CuAu$_3$S$_2$ (space group No. 12) / r2SCAN / volume: 23.3 Å³/atom
Tl2AgPTe4 (space group I-42m) / r2SCAN+rVV10 / volume: 30.5 Å³/atom
LiBa$_2$ScO$_4$ (space group No. 36) / PBE / volume: 17.1 Å³/atom
BeHF (space group No. 12) / r2SCAN+rVV10 / volume: 11.6 Å³/atom
Tl2HgF4 (space group I4/mmm) / r2SCAN+rVV10 / volume: 19.6 Å³/atom
YNi$_2$Zn$_7$ (space group No. 191) / r2SCAN / volume: 14.8 Å³/atom
BaZnAl (space group No. 44) / r2SCAN / volume: 27.2 Å³/atom
zinc-blende InSb (space group F-43m) / PBE / volume: 36.5 Å³/atom; vs experiment: volume = 34.12 Å³/atom (diffraction)
Cd$_3$BeS$_4$ (space group No. 63) / r2SCAN+rVV10 / volume: 22.8 Å³/atom
CrB-type VB (space group Cmcm) / PBE / volume: 9.1 Å³/atom; vs experiment: volume = 9.16 Å³/atom (295 K, diffraction)
LiBC$_2$ (space group No. 38) / r2SCAN+rVV10 / volume: 8.2 Å³/atom
CsInBr$_4$ (space group No. 85) / r2SCAN+rVV10 / volume: 35.6 Å³/atom
CeScCSe (space group No. 186) / PBE / volume: 19.2 Å³/atom
YFe4Zn8 (space group I4/mmm) / r2SCAN / volume: 14.6 Å³/atom
K$_2$TiTeO$_6$ (space group No. 146) / PBE / volume: 15.3 Å³/atom
PdSiBr7 (space group P-1) / r2SCAN+rVV10 / volume: 30.4 Å³/atom
NbI2Br3 (space group Pmmn) / HSE06+D3 / volume: 38.2 Å³/atom
Cr$_5$BeB$_4$ (space group No. 83) / r2SCAN / volume: 8.5 Å³/atom
Cs$_6$Fe$_2$O$_5$ (space group No. 12) / r2SCAN / volume: 25.8 Å³/atom
Na2Mn2Cl3F3 (space group R32) / r2SCAN / volume: 17.8 Å³/atom
RhTeBr (space group No. 12) / r2SCAN+rVV10 / volume: 25.1 Å³/atom
Ca$_2$Pt$_3$Si$_5$ (space group No. 72) / r2SCAN / volume: 17.2 Å³/atom
RhIn$_6$ (space group No. 31) / PBEsol / volume: 23.7 Å³/atom
K$_2$NaAs (space group No. 216) / r2SCAN / volume: 28.6 Å³/atom
V$_5$Be$_2$B$_4$ (space group No. 71), no spin / r2SCAN / volume: 9.3 Å³/atom
Cs$_2$Tl$_4$SbF$_9$ (space group No. 1) / r2SCAN+rVV10 / volume: 21.1 Å³/atom
K$_2$CoO$_3$ (space group No. 12) / r2SCAN+U / volume: 17.0 Å³/atom
WTcCl$_6$ (space group No. 5) / r2SCAN+U+rVV10 / volume: 23.1 Å³/atom
Gd$_2$B$_4$C (space group No. 71) / r2SCAN / volume: 11.9 Å³/atom
Fe$_3$CoSi$_4$ (space group No. 146), no spin / r2SCAN / volume: 10.7 Å³/atom
AgBiP$_2$Se$_6$ (space group No. 148) / r2SCAN+D4 / volume: 25.9 Å³/atom; vs experiment: volume = 25.30 Å³/atom (293 K, diffraction)
K$_5$Au$_4$Se$_8$Cl (space group No. 83) / r2SCAN / volume: 28.2 Å³/atom